Simulation summary

[DFT (PBE)] InGaN2(1 0 0) surface (space group Pmn2_1), film thickness 8.5 Å: mean nearest-neighbour distance = 1.977 Å, film thickness measured between the outermost atomic centers = 7.126 Å, closest atom–atom distance = 1.856 Å
[DFT (PBEsol)] MgHgSeTe(11-20) surface (space group R3m), film thickness 8.9 Å: surface energy σ = 0.26 J/m²
[r2SCAN meta-GGA] molybdenum(1 1 0) surface, film thickness 6.7 Å: N(E) within ~0.2 eV of EF = 0.910 states/eV per atom
[LAK] InAlPAs (space group R3m), Ge substituting for P (next to 1 Al and 3 In), 1 in 8 (remark: doubtful: the moment doesn't fit the electron count, so bands are partly filled on this k-mesh): total spin moment ms of the cell = 0.778 μ_B, maximum atom-resolved spin moment = 0.204 μ_B
[DFT (PBEsol)] Hf4N3 (space group I4/mmm), (100) surface, 4.5 Å film: N(E) within ~0.2 eV of EF = 0.374 states/eV per atom
[DFT (PBEsol)] cesium hexachlorostannate (space group Fm-3m): V/N = 31.0 A^3/atom [experiment: volume 30.78 Å³/atom (diffraction)]
[DFT (PBEsol)] CoAuSi2 (space group Pmn2_1) (remark: doubtful: the average over energy may be far from the value at the Fermi level itself, and can even change the other way): N(E) within ~0.4 eV of EF = 0.358 states/eV per atom
[DFT (PBE)] zinc-blende mercury selenide(1 1 0) surface, film thickness 11.1 Å: E_vac − E_CBM = 4.99 eV
[DFT (PBEsol)] Na2MnCl4(0 1 0) surface (space group Pbam), film thickness 11.7 Å: surface energy σ = 0.26 J/m²
[LDA (VWN)] LaY(10-10) surface (space group R-3m), film thickness 7.4 Å: N(E) within ~0.2 eV of EF = 1.981 states/eV per atom
[DFT (PBEsol)] InAlO3 (space group P6_3/mmc): theoretical largest spacing between adjacent energy levels near the Fermi level = 2.285 eV, theoretical E_LUMO − E_HOMO = 2.285 eV
[DFT (PBEsol)] V2SbTeS(0 1 0) surface (space group P2_1/m), film thickness 8.3 Å: work function = 4.55 eV
[TPSS] Ga2Al2As3Sb (space group Pmm2): theoretical Eg = 0.52 eV
[r2SCAN meta-GGA] PbZnS2(0 1 0) surface (space group Cm), film thickness 3.7 Å: IP = 5.73 eV
[r2SCAN meta-GGA] InScO3 (space group R3c): theoretical direct band gap = 3.501 eV
[DFT-LDA] Al12As9Sb2P (space group Pm): directionally averaged hole effective mass (harmonic mean) = 0.223 m_e
[DFT (PBEsol)] InGaO3 (space group R3c): ε∞ (isotropic average) = 4.798, orientationally averaged refractive index in the long-wavelength limit = 2.190
[MACE-MPA-0 (machine-learned potential)] cubic aluminum nitride (space group F-43m), V_N (q = 0) center, 54-atom cell, Al-rich growth conditions: ΔEf = 2.39 eV
[rev-vdW-DF2] chromium sulfide bromide (space group Pmmn), 2D sheet, number of layers: 2: IP = 5.88 eV
[PBE+D3(BJ)] TaAsBr (space group R3m), 2D sheet, layer number N = 1: cleavage energy Ecl = 0.63 J/m²
[DFT (PBEsol)] B2 nickel monoaluminide (space group Pm-3m), V_Al (q = 0) center, cell size N_atoms = 32: N(E) within ~0.4 eV of EF = 0.467 states/eV per atom
[DFT (PBE)] BaCr2As2(1 0 1) surface (space group I4/mmm), film thickness 11.5 Å (remark: not the ground state): N(E) within ~0.2 eV of EF = 0.660 states/eV per atom, spin polarization near the Fermi level = -15.40 %, maximum atom-resolved spin moment = 3.461 μ_B
[SevenNet-0 (machine-learned potential)] CdZn2O3 (space group R3): formation energy per atom = -1.30 eV/atom
[optB88-vdW] rhombohedral tungsten disulfide, 2D sheet, number of layers: 3: cleavage energy Ecl = 0.43 J/m²
[rev-vdW-DF2] rhombohedral germanium selenide (space group R3m), 2D sheet, layer number N = 1: cleavage energy Ecl = 0.49 J/m²
[r2SCAN meta-GGA] hexagonal cadmium telluride, V_Cd (q = 0) center, cell size N_atoms = 36: theoretical largest spacing between adjacent energy levels near the Fermi level = 1.288 eV, theoretical E_LUMO − E_HOMO = 0.000 eV [experiment: CdTe (P63mc): band gap 1.47 eV (film, UV-Vis absorption)]
[AM05] NaAlSi (space group P4/nmm), (100) surface, 4.1 Å film: IP = 2.88 eV
[PET-OMat-S (machine-learned potential)] TiWMoC2 (space group R3m), neutral H interstitial, 35-atom cell, from the pure elements: ΔEf = -0.26 eV
[PW91] Ga3As2Sb(0 1 0) surface (space group Imm2), film thickness 12.3 Å: theoretical direct band gap = 0.662 eV
[PBE0@PBE] HfSnO4 (space group Cmmm): theoretical Eg = 4.65 eV
[PET-OMat-S (machine-learned potential)] Ga3PAs2(1 0 0) surface (space group Imm2), film thickness 7.9 Å: surface energy σ = 0.60 J/m²
[DFT (PBEsol)] anti-La2O3-type Mg3Sb2, In_Mg center (7-fold site), 1 of 18 replaced: substitution energy = 0.92 eV